TaW5Mo2 (space group I4/mmm)
functional: r²SCAN
phonon-limited basal-plane resistivity at 300 K: 4.664 μΩ·cm
c-axis resistivity due to electron-phonon scattering at 300 K: 4.698 μΩ·cm
electron-phonon mass enhancement parameter λ: 0.225
mean free path l$_{e}$ of conduction electrons at 300 K: 21.87 nm

TaAgAl (space group No. 107), using the TaPtAl cell parameters
functional: PBEsol
phonon-limited basal-plane resistivity at 300 K: 19.94 μΩ·cm
c-axis resistivity due to electron-phonon scattering at 300 K: 63.60 μΩ·cm
electron-phonon mass enhancement parameter λ: 0.475
mean free path l$_{e}$ of conduction electrons at 300 K: 7.159 nm

Ta$_{2}$NbMo$_{3}$ (space group No. 166)
functional: r²SCAN
phonon-limited basal-plane resistivity at 300 K: 27.42 μΩ·cm
c-axis resistivity due to electron-phonon scattering at 300 K: 33.85 μΩ·cm
electron-phonon mass enhancement parameter λ: 0.504
mean free path l$_{e}$ of conduction electrons at 300 K: 4.632 nm

Y3NiAl5 (space group P-62m)
functional: r²SCAN
phonon-limited basal-plane resistivity at 300 K: 22.76 μΩ·cm
c-axis resistivity due to electron-phonon scattering at 300 K: 29.26 μΩ·cm
electron-phonon mass enhancement parameter λ: 0.196
mean free path l$_{e}$ of conduction electrons at 300 K: 11.15 nm

In$_{2}$GaNSb$_{2}$ (space group No. 156)
functional: PBEsol
remark: doubtful
phonon-limited basal-plane resistivity at 300 K: 89.99 μΩ·cm
c-axis resistivity due to electron-phonon scattering at 300 K: 239.4 μΩ·cm
electron-phonon mass enhancement parameter λ: 0.463
mean free path l$_{e}$ of conduction electrons at 300 K: 4.843 nm

Ta$_{2}$RhNiCu$_{2}$Al$_{2}$ (space group No. 115), using the Hf$_{2}$RhNiCu$_{2}$Al$_{2}$ cell parameters
functional: PBEsol
phonon-limited basal-plane resistivity at 300 K: 58.52 μΩ·cm
c-axis resistivity due to electron-phonon scattering at 300 K: 67.25 μΩ·cm
electron-phonon mass enhancement parameter λ: 0.462
mean free path l$_{e}$ of conduction electrons at 300 K: 3.714 nm

ordered In$_{0.5}$Al$_{0.5}$Y$_{2}$Zn (space group No. 166)
functional: r²SCAN
phonon-limited basal-plane resistivity at 300 K: 46.23 μΩ·cm
c-axis resistivity due to electron-phonon scattering at 300 K: 64.51 μΩ·cm
electron-phonon mass enhancement parameter λ: 0.256
mean free path l$_{e}$ of conduction electrons at 300 K: 6.761 nm

BaAuIn$_{2}$Ge (space group No. 107)
functional: r²SCAN
phonon-limited basal-plane resistivity at 300 K: 17.23 μΩ·cm
c-axis resistivity due to electron-phonon scattering at 300 K: 60.40 μΩ·cm
electron-phonon mass enhancement parameter λ: 0.373
mean free path l$_{e}$ of conduction electrons at 300 K: 10.44 nm

CaGe2Ir2 (space group I4/mmm)
functional: r²SCAN
phonon-limited basal-plane resistivity at 300 K: 26.05 μΩ·cm
c-axis resistivity due to electron-phonon scattering at 300 K: 30.87 μΩ·cm
electron-phonon mass enhancement parameter λ: 0.774
mean free path l$_{e}$ of conduction electrons at 300 K: 3.962 nm

Ru$_{3}$Ir$_{2}$Ag (space group No. 156)
functional: r²SCAN
phonon-limited basal-plane resistivity at 300 K: 12.70 μΩ·cm
c-axis resistivity due to electron-phonon scattering at 300 K: 31.60 μΩ·cm
electron-phonon mass enhancement parameter λ: 0.662
mean free path l$_{e}$ of conduction electrons at 300 K: 4.284 nm

Ru$_{2}$Pt (space group No. 155)
functional: r²SCAN
phonon-limited basal-plane resistivity at 300 K: 26.48 μΩ·cm
c-axis resistivity due to electron-phonon scattering at 300 K: 20.03 μΩ·cm
electron-phonon mass enhancement parameter λ: 0.611
mean free path l$_{e}$ of conduction electrons at 300 K: 3.712 nm

Hf$_{3}$ZrCN$_{2}$ (space group No. 107), using the Hf$_{3}$NbCN$_{2}$ cell parameters
functional: PBEsol
phonon-limited basal-plane resistivity at 300 K: 30.12 μΩ·cm
c-axis resistivity due to electron-phonon scattering at 300 K: 28.09 μΩ·cm
electron-phonon mass enhancement parameter λ: 0.608
mean free path l$_{e}$ of conduction electrons at 300 K: 4.076 nm

WIr$_{3}$O$_{8}$ (space group No. 148)
functional: PBEsol
remark: doubtful
phonon-limited basal-plane resistivity at 300 K: 29.07 μΩ·cm
c-axis resistivity due to electron-phonon scattering at 300 K: 93.21 μΩ·cm
electron-phonon mass enhancement parameter λ: 0.170
mean free path l$_{e}$ of conduction electrons at 300 K: 7.888 nm

TiMoSi (space group No. 189)
functional: PBEsol
remark: doubtful
phonon-limited basal-plane resistivity at 300 K: 200.7 μΩ·cm
c-axis resistivity due to electron-phonon scattering at 300 K: 69.74 μΩ·cm
electron-phonon mass enhancement parameter λ: 1.228
mean free path l$_{e}$ of conduction electrons at 300 K: 1.260 nm

Ti2Ru (space group P4/mmm)
functional: PBEsol
phonon-limited basal-plane resistivity at 300 K: 34.09 μΩ·cm
c-axis resistivity due to electron-phonon scattering at 300 K: 65.56 μΩ·cm
electron-phonon mass enhancement parameter λ: 0.760
mean free path l$_{e}$ of conduction electrons at 300 K: 3.502 nm

ordered Hf$_{1.5}$Zr$_{0.5}$Pd (space group No. 99)
functional: r²SCAN
phonon-limited basal-plane resistivity at 300 K: 18.55 μΩ·cm
c-axis resistivity due to electron-phonon scattering at 300 K: 27.97 μΩ·cm
electron-phonon mass enhancement parameter λ: 0.398
mean free path l$_{e}$ of conduction electrons at 300 K: 7.446 nm

Y2Pt3NiAl2 (space group P3m1)
functional: r²SCAN
phonon-limited basal-plane resistivity at 300 K: 17.41 μΩ·cm
c-axis resistivity due to electron-phonon scattering at 300 K: 32.16 μΩ·cm
electron-phonon mass enhancement parameter λ: 0.341
mean free path l$_{e}$ of conduction electrons at 300 K: 7.630 nm

ScCdAg$_{2}$ (space group No. 99)
functional: r²SCAN
phonon-limited basal-plane resistivity at 300 K: 21.81 μΩ·cm
c-axis resistivity due to electron-phonon scattering at 300 K: 20.71 μΩ·cm
electron-phonon mass enhancement parameter λ: 0.403
mean free path l$_{e}$ of conduction electrons at 300 K: 5.997 nm

YCu$_{2}$Si (space group No. 194)
functional: r²SCAN
phonon-limited basal-plane resistivity at 300 K: 20.21 μΩ·cm
c-axis resistivity due to electron-phonon scattering at 300 K: 61.86 μΩ·cm
electron-phonon mass enhancement parameter λ: 0.750
mean free path l$_{e}$ of conduction electrons at 300 K: 6.669 nm

Zn2Pt5Cu (space group I4/mmm), on the lattice of Mg2Pt5Cu
functional: PBEsol
phonon-limited basal-plane resistivity at 300 K: 11.98 μΩ·cm
c-axis resistivity due to electron-phonon scattering at 300 K: 12.57 μΩ·cm
electron-phonon mass enhancement parameter λ: 0.328
mean free path l$_{e}$ of conduction electrons at 300 K: 8.848 nm

TiMoN$_{2}$ (space group No. 174), using the ZrMoN$_{2}$ cell parameters
functional: r²SCAN
remark: doubtful
phonon-limited basal-plane resistivity at 300 K: 44.24 μΩ·cm
c-axis resistivity due to electron-phonon scattering at 300 K: 82.29 μΩ·cm
electron-phonon mass enhancement parameter λ: 0.222
mean free path l$_{e}$ of conduction electrons at 300 K: 7.177 nm

Ta$_{4}$W$_{3}$ (space group No. 191)
functional: r²SCAN
phonon-limited basal-plane resistivity at 300 K: 39.39 μΩ·cm
c-axis resistivity due to electron-phonon scattering at 300 K: 28.12 μΩ·cm
electron-phonon mass enhancement parameter λ: 0.668
mean free path l$_{e}$ of conduction electrons at 300 K: 5.353 nm

AuIn$_{2}$ (space group No. 123), using the PdIn$_{2}$ cell parameters
functional: r²SCAN
phonon-limited basal-plane resistivity at 300 K: 10.60 μΩ·cm
c-axis resistivity due to electron-phonon scattering at 300 K: 14.30 μΩ·cm
electron-phonon mass enhancement parameter λ: 0.419
mean free path l$_{e}$ of conduction electrons at 300 K: 12.41 nm
observed: unstrained AuIn2 (Fm-3m): resistivity 8 μΩ cm (295 K, quoted from Jan et al.), resistivity 6.3 μΩ cm (273 K)

Hf3ZrC2N2 (space group P4/mmm)
functional: r²SCAN
phonon-limited basal-plane resistivity at 300 K: 13.98 μΩ·cm
c-axis resistivity due to electron-phonon scattering at 300 K: 19.12 μΩ·cm
electron-phonon mass enhancement parameter λ: 0.477
mean free path l$_{e}$ of conduction electrons at 300 K: 8.771 nm

ordered TiCuIn$_{0.5}$Ga$_{0.5}$ (space group No. 187), using the Ti$_{2}$Pd$_{2}$InGa cell parameters
functional: r²SCAN
phonon-limited basal-plane resistivity at 300 K: 145.0 μΩ·cm
c-axis resistivity due to electron-phonon scattering at 300 K: 20.84 μΩ·cm
electron-phonon mass enhancement parameter λ: 0.651
mean free path l$_{e}$ of conduction electrons at 300 K: 2.383 nm

Ti$_{4}$AlN$_{2}$S (space group No. 187)
functional: r²SCAN
phonon-limited basal-plane resistivity at 300 K: 27.30 μΩ·cm
c-axis resistivity due to electron-phonon scattering at 300 K: 72.35 μΩ·cm
electron-phonon mass enhancement parameter λ: 0.485
mean free path l$_{e}$ of conduction electrons at 300 K: 4.582 nm

Sc4Ru3In (space group P4/mmm)
functional: r²SCAN
phonon-limited basal-plane resistivity at 300 K: 16.44 μΩ·cm
c-axis resistivity due to electron-phonon scattering at 300 K: 11.50 μΩ·cm
electron-phonon mass enhancement parameter λ: 0.239
mean free path l$_{e}$ of conduction electrons at 300 K: 10.86 nm

BaSrAuGa (space group No. 160), using the BaSrIrGa cell parameters
functional: r²SCAN
phonon-limited basal-plane resistivity at 300 K: 93.20 μΩ·cm
c-axis resistivity due to electron-phonon scattering at 300 K: 417.6 μΩ·cm
electron-phonon mass enhancement parameter λ: 0.543
mean free path l$_{e}$ of conduction electrons at 300 K: 2.542 nm

Ta$_{4}$Ga$_{2}$CN (space group No. 164), using the Ta$_{4}$Al$_{2}$CN cell parameters
functional: r²SCAN
phonon-limited basal-plane resistivity at 300 K: 18.50 μΩ·cm
c-axis resistivity due to electron-phonon scattering at 300 K: 102.1 μΩ·cm
electron-phonon mass enhancement parameter λ: 0.393
mean free path l$_{e}$ of conduction electrons at 300 K: 7.127 nm

Rh$_{2}$Cu (space group No. 139)
functional: r²SCAN
phonon-limited basal-plane resistivity at 300 K: 14.49 μΩ·cm
c-axis resistivity due to electron-phonon scattering at 300 K: 14.16 μΩ·cm
electron-phonon mass enhancement parameter λ: 0.479
mean free path l$_{e}$ of conduction electrons at 300 K: 4.416 nm

TiAuZn (space group P63/mmc)
functional: r²SCAN
phonon-limited basal-plane resistivity at 300 K: 52.38 μΩ·cm
c-axis resistivity due to electron-phonon scattering at 300 K: 19.19 μΩ·cm
electron-phonon mass enhancement parameter λ: 0.451
mean free path l$_{e}$ of conduction electrons at 300 K: 4.729 nm

hafnium diantimonide (space group No. 139)
functional: r²SCAN
phonon-limited basal-plane resistivity at 300 K: 16.04 μΩ·cm
c-axis resistivity due to electron-phonon scattering at 300 K: 14.70 μΩ·cm
electron-phonon mass enhancement parameter λ: 0.548
mean free path l$_{e}$ of conduction electrons at 300 K: 8.451 nm